GGA-PBEsol run on tetragonal CsKMgSe2 [P-4m2] finished: elastic stiffness coefficient c33 = 45.35 GPa, elastic stiffness coefficient c44 = 6.98 GPa, Poisson's ratio (Hill) = 0.345, isotropic aggregate VP = 3.246 km s⁻¹, polycrystalline shear wave velocity = 1.579 km s⁻¹, Debye temperature from elastic wave velocities = 163.8 K
GGA-PBEsol run on 21R-CSi [R3m], +4.5% uniaxial strain parallel to [1-100] finished: volume per atom = 11 Å³ per atom [experiment: unstrained CSi (P3m1): volume 10.34 Å³/atom (diffraction)]
PET-OMat-S (machine-learned potential) run on orthorhombic O9TeW2 [Cmmm], -3.6% uniaxial strain parallel to [100] finished: volume per atom = 15 Å³ per atom
GGA-PBEsol run on orthorhombic AlAs3GaIn2Sb [Amm2], Amm2-type order, 50% pairs of dissimilar atoms finished: D_calc = 5.203 g/cm³, average distance from each atom to its closest neighbor = 2.544 Å, unit cell dimension a = 8.457 Å, b-axis length = 8.477 Å, c-axis lattice parameter = 11.98 Å
GGA-PBE run on rhombohedral AuSn [R-3m] finished: density of states within about 0.2 eV of the Fermi energy = 0.444 states/eV per atom, Fermi velocity averaged over the Fermi surface = 12.96 10⁵ m/s, energy relative to the P63/mmc phase = 59.82 meV atom⁻¹
GGA-PBEsol run on monoclinic LaLuO3 [P21/m] finished: formation energy = -3.5 eV atom⁻¹
GGA-PBEsol run on orthorhombic As2Ga2ScTa [F222], +1.5% isotropic strain within the (100) plane finished: longest Ta–neighbour distance in the first coordination sphere = 2.967 Å, lattice strain Δd/d0 of the (100) planes = -0.893 %
GGA-PBE run on tetragonal BaO6PbTi2 [P4mm] finished: formation energy = -2.7 eV atom⁻¹
MACE-MPA-0 (machine-learned potential) run on monoclinic Ge6PbSn [Pm], -1% isotropic strain within the (100) plane finished: energy relative to the unstrained structure = 1.792 meV atom⁻¹, average of the two in-plane principal stresses (tension taken as positive) = -1.088 GPa
SevenNet-l3i5 (machine-learned potential) run on trigonal Cu2InO4Sc [P-3m1], cell parameters taken from Cu2InAlO4 finished: G_VRH = 30.63 GPa, Hill-averaged Young's modulus = 87.39 GPa, elastic stiffness coefficient c11 = 238.5 GPa, elastic stiffness coefficient c12 = 138.8 GPa, elastic stiffness coefficient c13 = 162.0 GPa, elastic stiffness coefficient c33 = 493.6 GPa
HSE06 run on cubic FLi [Fm-3m] finished: computed E_gap = 12.2 eV [experiment: band gap 13.6 eV (direct)]
GGA-PBEsol run on TiSi3C4 [R3m] finished: minimum optical phonon frequency ω_min at the Γ point (imaginary modes negative) = 107.7 cm⁻¹